| formula | space group | system | functional | remark | result | expt. |
|---|---|---|---|---|---|---|
| SrAl2Si2 (0 0 1) surface | I4/mmm, tetragonal | alternative termination | r²SCAN | - | surface energy 0.98 J/m2 | - |
| YOI | P4/nmm, tetragonal | - | HSE06+D3 | - | volume 22.4 Å³/atom | - |
| RhIn2 | Fddd, orthorhombic | - | r²SCAN | - | net magnetic moment 0.00 μB/atom | - |
| Mo3N2S6 | Amm2, orthorhombic | - | r2SCAN+D4 | - | formation energy -0.79 eV/atom | - |
| Hf3GeN | Cmcm, orthorhombic | - | r²SCAN | - | net magnetic moment 0.00 μB/atom | - |
| CaBi2O6 | P-31m | - | r2SCAN+rVV10 | - | density 7.05 g/cm³; energy above competing phases 35 meV/atom; cohesive energy 4.25 eV/atom | - |
| LaCrGe3 | P6_3/mmc, hexagonal | - | PBE | - | volume 19.2 Å³/atom | volume 19.20 Å³/atom (295 K, diffraction) |
| Fe Σ3(111) with B and W | - | - | Our DFT code (PBE) | - | segregation energy -1.16 eV per solute; embrittling potency -0.516 eV per solute; boundary expansion 0.953 Å | - |
| YBi2TcO8 | C2/m, monoclinic | - | r²SCAN | - | formation energy -1.97 eV/atom | - |
| PrNi4In | F-43m, cubic | - | r²SCAN | 4f moments left out | net magnetic moment 0.00 μB/atom | - |
| GdAl4 | Imma, orthorhombic | - | r²SCAN | - | largest atomic moment 7.16 μB; magnetisation 0.00 T; size of the spin polarisation at Fermi level 0.0 %; lead of parallel spins over the best other order -34 meV per magnetic atom | - |
| Cu on Cu(100) at +2% strain, at 355 K and 0.1 ML/s | - | - | VASP (PBE) | - | descent barrier 0.671 eV; log10 of the islands per cm² 12.57; seed left bare at 1 ML 25.4 %; atoms swapped into the seed 0.0 % | - |
| InSe: monolayer InSe with 1 Au and 2 O added, and 1 Se removed, structure 2388cd | - | - | Our DFT code (PBEsol) | - | energy from the start -2.46 eV | - |
| Nd3BiO4Cl4 | Pmm2 | - | r²SCAN | - | density 6.27 g/cm³; energy above competing phases -8 meV/atom | - |
| Sr2MnFeO6 | P4/mmm, tetragonal | - | r2SCAN+U | - | net magnetic moment 0.71 μB/atom | - |
| InSnF3 | P-1, triclinic | - | optB86b-vdW | - | computed band gap 2.07 eV | - |
| GaSbO4 | I41md | - | r2SCAN+rVV10 | - | density 6.62 g/cm³; energy above competing phases -106 meV/atom; cohesive energy 4.74 eV/atom | GaSbO4 (tetragonal, P42/mnm): density 6.57 g/cm³ |
| Ba6SrO2(O2)5 | Cm, monoclinic | - | r²SCAN | - | formation energy -2.23 eV/atom | - |
| LiHf2Te3 | P6_3/mmc, hexagonal | - | r2SCAN+rVV10 | - | formation energy -0.93 eV/atom | - |
| Tl2BaF4 | I4/mmm, tetragonal | - | evGW0 | - | computed band gap 5.49 eV | - |
| BeInGaTe4 (1 0 0) surface | I-4, tetragonal | against: TiO2 | r2SCAN+rVV10 | - | semilocal ionisation energy 5.66 eV; semilocal electron affinity 4.44 eV | - |
| BiCuTe2 (11-20) surface | P3m1, trigonal | - | r2SCAN+rVV10 | - | surface energy 0.44 J/m2 | - |
| Ba2Zn (1 1 0) surface | I4/mmm, tetragonal | - | RPBE | - | barrier to splitting gaseous NH3 in RPBE 0.72 eV; barrier to splitting adsorbed NH3 in RPBE 1.12 eV; transition-state energy for splitting NH3 in RPBE 0.72 eV; adsorption energy of whole NH3 in RPBE -0.39 eV; energy of NH3's fragments side by side in RPBE -0.70 eV | - |
| LaRe4Al8 | I4/mmm, tetragonal | - | r²SCAN | - | density 8.47 g/cm³; energy above competing phases 28 meV/atom; cohesive energy 5.21 eV/atom; states at Fermi level 0.34 per eV per atom | - |
| Ba2Si (0 0 1) surface | Pnma, orthorhombic | - | PBE | - | work function 2.06 eV | - |
| Rb3BrCl2 | P4/mmm, tetragonal | - | r2SCAN+rVV10 | - | computed band gap 5.07 eV | - |
| ZnInAlSe4 | I-4 | - | r2SCAN+rVV10 | - | density 4.87 g/cm³; energy above competing phases -1 meV/atom; cohesive energy 3.55 eV/atom | - |
| NbO (1 0 0) surface | Pm-3m, cubic | - | r²SCAN | - | surface energy 1.67 J/m2 | - |
| Cd2Ga2S5 | C2 | - | HSE06+D3 | - | volume 22.4 Å³/atom | - |
| K4SiO4 | C2/c | start: r²SCAN | G₀W₀@r2SCAN | - | least direct gap by G0W0 from r2SCAN 5.90 eV; excess of the least direct gap over the band gap by G0W0 from r2SCAN 0.04 eV | - |
| TiTe2 | P6_3mc, hexagonal | - | r2SCAN+D4 | - | barrier to sliding 1.21 meV/Å²; barrier to sliding, at the harder gap if there are two 1.21 meV/Å² | - |
| YAl2Ge2 | P-3m1, trigonal | hydrogen interstitial (H_{i}) | r²SCAN | - | binding energy of one added H atom -0.30 eV; volume that one added H atom takes up 3.8 Å³; change of the cell's net moment with one H atom added 0.00 μB | - |